formula & space group & method & calculated E$_{gap}$ [eV] & experimental value \\
\hline
BrClCs$_{2}$F$_{2}$ & #107 & r2SCAN & 3.2 & - \\
MgNa$_{2}$Sn & #194 & HSE06 & 0.3 & - \\
Ba$_{2}$H$_{4}$Rh & #139 & r2SCAN & 0.0 & - \\
AgI$_{2}$Li & #122 & QSGW & 5.3 & - \\
vacancy-ordered double perovskite Br$_{6}$Cs$_{2}$Ti & - & HSE06 & 2.7 & band gap = 1.8 eV (indirect) \\
CCdFKO$_{3}$ & #188 & GW (G₀W₀@r2SCAN) & 6.2 & CCdFKO3 (P-6m2): optical gap = 5.11 eV (powder, diffuse reflectance) \\
Bi$_{4}$O$_{13}$Re$_{2}$ & #2 & DD-r2SCANH with spin-orbit coupling & 4.4 & - \\
SrPdSb & P-6m2 & r2SCAN+rVV10 & 0.0 & - \\
CsCeIO6 & P312 & r2SCAN+rVV10 & 2.1 & - \\
Cs$_{2}$F$_{5}$OV & #107 & DD-r2SCANH with spin-orbit coupling & 8.0 & - \\
AcP & #225 & HSE06 & 0.5 & - \\
RbCrF4 & P4/mmm & r2SCAN & 2.6 & - \\
Cs$_{2}$N$_{4}$TiW & #82 & r2SCAN & 1.9 & - \\
SnLaLiSe4 & Ama2, orthorhombic & HSE06 & 2.5 & - \\
CdSb2S4 & R-3m & HSE06 & 1.1 & - \\
AlO$_{3}$U & #221 & r2SCAN+U & 1.2 & - \\